tetragonal MoNiGa in I4mm, no. 107 by hybrid DFT (HSE06) -> calculated band gap 0.00 eV
Zr2Ti2Se7S in Cm by HSE06+D3(BJ) (remark: doubtful: the cell and its end members may not have kept one structure) -> energy of mixing from ZrTiS4 and ZrTiSe4 in the P2/m structure 2.449 meV/atom
monoclinic In$_4$AlGaP$_2$As$_4$ in Cm, no. 8 by hybrid DFT (HSE06) (remark: doubtful: it includes the strain energy of another functional's geometry) -> energy of mixing from In2AlPAs2 and In2GaPAs2 in the P3m1 structure 0.446 meV/atom
trigonal GaAl$_2$N$_3$ in P$\bar{3}$m1, no. 164, [0001]–[1$\bar{1}$00] shear strain: +1.2% by DFT (LDA) -> calculated smallest direct gap 3.929 eV; vs expt.: GaAl2N3 (alloy, P63mc): band gap 4.87 eV (film, optical transmittance and reflectance)
BaPdInZn2 in I4mm by DFT-PBEsol -> bulk modulus 59 GPa
Ni4N in Pm-3m, -0.8% biaxial strain in the (001) plane by DFT (LDA) -> density of states within about 0.2 eV of the Fermi level 1.608 states/eV per atom, spin polarisation near the Fermi level -30.47 %, largest spin moment on one atom 0.563 μB, energy relative to the unstrained cell 2.004 meV/atom, mean in-plane stress, positive in tension -4.126 GPa
CuLi in Pm-3m, on the lattice of PdLi by HSE12s+SOC -> density of states within about 0.2 eV of the Fermi level 0.257 states/eV per atom, mean Fermi velocity 10.87 10⁵ m/s
L21 ZrNi$_2$Ga by WC -> density of states within about 0.2 eV of the Fermi level 0.796 states/eV per atom, mean Fermi velocity 3.252 10⁵ m/s